Computed values

Task: estimate the r2SCAN meta-GGA result for AgMgGaSe3 (space group Cm).
Answer: cell volume per atom 25 Å³ per atom

Task: estimate the r²SCAN+rVV10 result for NaBH4 (sodium tetrahydridoborate) (space group P42/nmc).
Answer: cell volume per atom 9 Å³ per atom

Task: estimate the r2SCAN meta-GGA result for BaCu5As3 (space group Cmcm).
Answer: cell volume per atom 17 Å³ per atom

Q: What does GGA-PBEsol give for Ti4NbCo5 (space group P4/mmm)?
A: The cell volume per atom is 13 Å³ per atom.

Q: What does r2SCAN meta-GGA give for Fe7Al3 (space group R-3m)?
A: The cell volume per atom is 12 Å³ per atom.

Q: What does r2SCAN meta-GGA give for AlSb2Se2Cl4 (space group P-1)?
A: The cell volume per atom is 31 Å³ per atom.

Q: What does r2SCAN meta-GGA give for KNa2BO3 (space group Pmmn)?
A: The cell volume per atom is 13 Å³ per atom.
Measurements on KNa2BO3 (Pmmn) find a volume of 13.45 Å³/atom (diffraction).

Task: estimate the r2SCAN meta-GGA result for AlI3 (space group C2/m).
Answer: cell volume per atom 46 Å³ per atom
Measurements on AlI3 (P21/c) find a volume of 41.17 Å³/atom (diffraction).

Q: What does r2SCAN meta-GGA give for Na3Ag8Pb (space group R3m)?
A: The cell volume per atom is 21 Å³ per atom.

Q: What does r2SCAN meta-GGA give for ThAl4C4 (space group I4/m)?
A: The cell volume per atom is 13 Å³ per atom.

Q: What does r2SCAN meta-GGA give for YNiAl (space group P-62m)?
A: The cell volume per atom is 18 Å³ per atom.

Task: estimate the r²SCAN+rVV10 result for O3-potassium chromium disulfide.
Answer: cell volume per atom 20 Å³ per atom
In experiments on it, the volume is 19.99 Å³/atom (diffraction).

Q: What does r2SCAN meta-GGA give for AlTeI (space group Pnnm)?
A: The cell volume per atom is 39 Å³ per atom.

Task: estimate the r²SCAN+U+rVV10 result for Tutton's salt K2Zn(SO4)2·6H2O.
Answer: cell volume per atom 10 Å³ per atom
As measured, K2Zn(SO4)2·6H2O (P21/c) has a volume of 10.62 Å³/atom (diffraction).

Q: What does r2SCAN meta-GGA give for OsSi2 (space group Cmce)?
A: The cell volume per atom is 14 Å³ per atom.

Task: estimate the r²SCAN+U result for Tl2MoF6 (space group P-3m1).
Answer: cell volume per atom 17 Å³ per atom